Computed values

According to DFT-PBE, tetragonal NbZrHfN₃ [I4mm] (+0.8% biaxial strain in the (001) plane) has a strain normal to the (001) plane of -0.360 %. At the DFT-PBE level, rutile SnO₂ shows a lattice constant a of 4.832 Å, a lattice constant c of 3.243 Å, a density of 6.611 g/cm³, a mean distance to the nearest neighbour of 2.092 Å, a shortest distance from O to its first shell of neighbours of 2.092 Å and a longest distance from O to its first shell of neighbours of 2.095 Å. When it is measured, a = 4.7, c = 3.2 Å (rutile) and the density is 6.99 g/cm³ (cassiterite, pure material). According to DFT-r2SCAN, tetragonal BaH₂GeO₄ [I4̄2d] has a formation energy of -1.99 eV per atom. According to PET-OMat-S+D3(BJ) (machine-learned potential), WSTe [R3m] has a volume of 20.6 Å³ per atom. At the rigid-ion Morse (force field) level, wurtzite MgO (+2.25% biaxial strain in the (0001) plane) (remark: doubtful: it relaxed to a cell whose proportions differ from the given one's by over 8%) shows a volume of 10.8 Å³ per atom. Experimentally, unstrained MgO (Fm-3m) has a volume of 9.34 Å³/atom (diffraction). At the DFT-PBE level, monoclinic Ru₂NbZrSi₂ [Pm] (+2% uniaxial strain along [100]) shows a computed band gap of 0.00 eV. According to MACE-MPA-0 (machine-learned potential), tetragonal AgLi₅O₂S [P4/mmm] (+1.5% uniaxial strain along [100]) has an energy relative to the unstrained cell of 0.758 meV/atom and a uniaxial stress, positive in tension of 1.153 GPa. According to PBE+U, hexagonal Cr₃SnNa₂O₈ [P6₃mc] has a largest spin moment on one atom of 2.810 μB. At the DFT-PBE level, rhombohedral CoRh [R3̄m] (-3% biaxial strain in the (0001) plane) shows a lattice constant a of 2.562 Å, a lattice constant c of 12.92 Å, a density of 10.98 g/cm³, a mean distance to the nearest neighbour of 2.562 Å, a shortest distance from Rh to its first shell of neighbours of 2.562 Å and a longest distance from Rh to its first shell of neighbours of 2.612 Å. According to DFT-PBEsol, rhombohedral ZnPb₃S₄ [R3̄m] (at 6 GPa) has a change in volume of -7.423 %. According to DFT-r2SCAN, tetragonal BiThTe [P4/nmm] has a bulk modulus of 70 GPa. At the SevenNet-0 (machine-learned potential) level, orthorhombic Ni₅CoFeMn [Pmmm] shows a volume of 11.1 Å³ per atom. According to DFT (LDA), monoclinic AlGeSiO₆ [P2] has a density of 2.636 g/cm³, a mean distance to the nearest neighbour of 1.655 Å, a lattice constant a of 5.185 Å, a lattice constant b of 5.902 Å, a lattice constant c of 5.222 Å and a β of the conventional cell of 118.1 °. According to DFT-r2SCAN, rutile HfO2 [P42/mnm] (remark: without LO-TO splitting) has a highest zone-center phonon of 813 cm⁻¹. When HfO2 (monoclinic, P21/c) is measured, the highest zone-centre phonon is 774 cm⁻¹ (highest Raman-active mode, Raman spectroscopy). At the PBE+D3(BJ) level, PbGeF8 [C2/m] (on the lattice of SnGeF8) shows a mean distance to the nearest neighbour of 1.887 Å and a mean distance from the Pb site to its 6 nearest neighbours of 2.055 Å. According to HSE06@PBE, BaCaZr2O6 [Imm2] (+1.5% shear strain between [001] and [010]) has a computed band gap of 5.60 eV. According to DFT-PBEsol, alpha-AlNaO₂ [R3̄m] (+1% uniaxial strain along [1-100]) has a volume of 9.5 Å³ per atom. At the rev-vdW-DF2 level, monoclinic CuMg₂GeO₄ [Cm] (-1.5% uniaxial strain along [001]) shows a longest distance from Mg to its first shell of neighbours of 2.164 Å and a mean transverse strain of 0.337 %. According to PET-OMAD-S (machine-learned potential), pyrochlore Os₂Cd₂O₇ (-2% uniaxial strain along [111]) has a volume of 11.8 Å³ per atom. At the PBE+D3 level, tetragonal ordered Cd₀.₅Zn₀.₅S [P4̄m2] shows a computed smallest direct gap of 1.469 eV. According to LDA (VWN), ZnSe (+3.6% biaxial strain in the (001) plane) has an electron effective mass of 0.07 electron masses. In the lab, unstrained ZnSe (cubic, F-43m) shows an electron mass of 0.17 m_e. At the DFT-PBE level, hexagonal WP [P6₃/mmc] shows a volume of 14.6 Å³ per atom. Measurements on WP (Pnma) find a volume of 14.39 Å³/atom (diffraction). At the WC level, hcp La [P63/mmc] (started as hcp) shows a volume of 34.8 Å³ per atom. Experimentally, La (Fm-3m) has a volume of 37.30 Å³/atom (diffraction). According to GW (G0W0 from PBE), trigonal ordered Ga₀.₅Al₀.₅N [P3m1] has a computed band gap of 4.49 eV. According to HSE06@PBE, glaserite-type NaK₃Se₂O₈ has a computed smallest direct gap of 5.974 eV. According to LAK, monoclinic Ti₂ZrHf₃N₆ [C2/m] has a density of states within about 0.4 eV of the Fermi level of 0.378 states/eV per atom. According to TASK, W4Se7Te [Cm] has a hole mass (harmonic mean over directions) of 0.786 m_e. At the DFT-PBE level, rhombohedral Al₂CTe [R3m] (-1% uniaxial strain along [1-100]) shows a volume of 19.5 Å³ per atom. According to DFT-PBEsol, monoclinic ordered Si₀.₅Ge₀.₅ [Cm] has a volume of 21.9 Å³ per atom. According to DFT-PBEsol, rhombohedral Fe₃Mn [R3̄m] (-1% biaxial strain in the (11-20) plane) has a magnetic moment of 1.76 μB per atom. At the SevenNet-0 (machine-learned potential) level, orthorhombic SnHfPb₂O₆ [Amm2] shows a formation energy of -2.02 eV per atom. At the PBE+D3(BJ) level, Mo2S3Te [Imm2] (+1.5% biaxial strain in the (010) plane) shows a hole mass (harmonic mean over directions) of 1.022 m_e, an energy relative to the unstrained cell of 5.755 meV/atom and a mean in-plane stress, positive in tension of 3.316 GPa.